DFT results

Formula & Space group & Case & Method & Remark & Result & observed \\
\hline
AuCo$_{3}$ & Pm-3m & neutral missing Au atom, 32-atom cell, Co-rich & PET-OMat-S (machine-learned potential) & - & formation energy 2.44 eV & - \\
ReTe2 & Pa-3 & - & PBEsol & - & a 6.497 Å; ρ 10.69 g/cm^3; average nearest-neighbor distance ⟨d$_{NN}$⟩ 2.677 Å; closest atom–atom distance 2.677 Å & ReTe2 (orthorhombic, Pbca): density 9.712 g/cm³ (calculated from lattice constants) \\
PdZn$_{2}$Cu$_{3}$ & P-3m1 & - & PBEsol & doubtful: the cell and its end members may not have kept one structure & enthalpy of mixing ΔH$_{mix}$ from the Pm-3m end members CuZn and CuPd -59.47 meV atom⁻¹ & - \\
monoclinic MgCdCl₄ & C2/m & 2D sheet, 2L & HSE06 & - & EA 3.28 eV & - \\
Mo$_{3}$TeSe$_{5}$ & - & sheet & PW91 & doubtful & ionisation energy 5.09 eV & - \\
PdNiSn2 & Pmn21 & - & PBEsol & - & calculated bandgap energy 0.00 eV & - \\
AgTe$_{2}$Se & I4/mmm & - & PET-OMAD-S (machine-learned potential) & doubtful: the cell and its end members may not have kept one structure & enthalpy of mixing ΔH$_{mix}$ from the Im-3m end members AgTe$_{3}$ and AgSe$_{3}$ -16.55 meV atom⁻¹ & - \\
Ni$_{5}$Pd & P2/m & (001) facet, 18.3 Å film & r²SCAN & - & E$_{vac}$ − E$_{F}$ 4.81 eV & - \\
B2 MoTa & - & - & optB88-vdW & - & volume 16.8 Å^3/atom & - \\
Cd3Zn3Se3Te2S & Cm & - & revPBE & - & calculated bandgap energy 0.89 eV & - \\
Al$_{6}$WTa & P4/mmm & - & PBEsol & doubtful & density of states within about 0.4 eV of the Fermi energy 0.371 states/eV per atom & - \\
Th & Fm-3m & - & PBEsol & - & bulk modulus K 59 GPa & bulk modulus 54.3 GPa (298 K, isothermal) \\
LiFeP & P4/nmm & As substituting for P, 1 in 8 & PBEsol & - & density of states within about 0.4 eV of the Fermi energy 0.531 states/eV per atom & - \\
BaNi2P2 & I4/mmm & (100) surface, 5.9 Å film & PBE & - & density of states within about 0.2 eV of the Fermi energy 0.636 states/eV per atom & - \\
Cs2AgBiIBr5 & I4mm & - & PBEsol & - & volume 36.2 Å^3/atom & - \\
PtTe & R-3m & - & LDA (VWN) & - & density of states within about 0.4 eV of the Fermi energy 0.468 states/eV per atom & - \\
Li2CaSiO4 & I-42m & (100) surface, 10.1 Å film & HSE06@PBE & doubtful: the cell may not be fully relaxed & ionisation energy 8.15 eV & - \\
aluminum tantalate & - & (001) film, about 10 Å thick, with Te for the outermost O & SCAN & - & EA 4.33 eV & - \\
alpha-bismuth selenide & - & sheet, 1 layer & HSE06@PBE & - & EA 4.82 eV & - \\
SnGe & P6$_{3}$/mmc & - & PBE & - & formation energy from the elements 0.20 eV atom⁻¹ & - \\
MgCNi$_{3}$ & R-3m & B-on-C substitution, 1 in 7 & PBE & doubtful & density of states within about 0.4 eV of the Fermi energy 0.679 states/eV per atom & - \\
GaInAs$_{2}$ & P3m1 & (11-20) facet, 4.1 Å film & PBEsol & - & ionisation energy 5.43 eV & - \\
chalcopyrite AgInSe2 & I-42d & - & LDA & - & second-order elastic constant C$_{44}$ 21.95 GPa; Poisson's ratio (Voigt–Reuss–Hill average) 0.380; polycrystalline P-wave velocity 3.689 km/s; polycrystalline shear wave velocity 1.625 km/s; Debye temperature from elastic constants 182.7 K & longitudinal speed of sound 3.296 km/s (tetragonal chalcopyrite, ceramic, ultrasonic resonance interference), transverse speed of sound 1.515 km/s (tetragonal chalcopyrite, ceramic, ultrasonic resonance interference), Debye temperature 138 K (chalcopyrite, single crystal) \\
Zn$_{2}$MgO$_{3}$ & Imm2 & (010) facet, 14.7 Å film & PBE & - & average nearest-neighbor distance ⟨d$_{NN}$⟩ 1.959 Å; z$_{max}$ − z$_{min}$ of the slab's atomic positions 12.96 Å; closest atom–atom distance 1.869 Å & - \\
Ga5As4Sb & R3m & - & PBEsol & - & formation energy from the elements -0.25 eV atom⁻¹ & - \\
ZnMgTe$_{2}$ & R3m & (11-20) facet, 4.4 Å film & PBEsol & - & calculated bandgap energy 2.63 eV & - \\
silicon & - & - & WC & - & bulk modulus K 93 GPa & bulk modulus 102 GPa (diamond structure, single crystal) \\
CuAl2-type diiron boride & - & (101) facet, 6.4 Å film & r2SCAN+rVV10 & - & E$_{vac}$ − E$_{F}$ 4.23 eV & Fe2B (I4/mcm): work function 3.3 eV \\
Al$_{2}$GaSb$_{3}$ & - & (11-20) film, about 9 Å thick ({110} on the underlying cubic axes), with As for the outermost Sb & PBEsol & - & EA 4.18 eV & - \\
Mg$_{2}$SSe & R3m & - & LDA & - & formation energy from the elements -1.37 eV atom⁻¹ & - \\
1T-PtSe2 & P-3m1 & Cl substituting for Se, 1 in 18 & PET-OMAD-S (machine-learned potential) & doubtful: it includes the strain energy of another functional's geometry & substitutional energy 0.41 eV & - \\
PtIrO$_{4}$ & Cmmm & Cl-on-O substitution (next to 1 Ir and 2 Pt), 1 in 16 & LDA & - & density of states within about 0.4 eV of the Fermi energy 0.559 states/eV per atom & - \\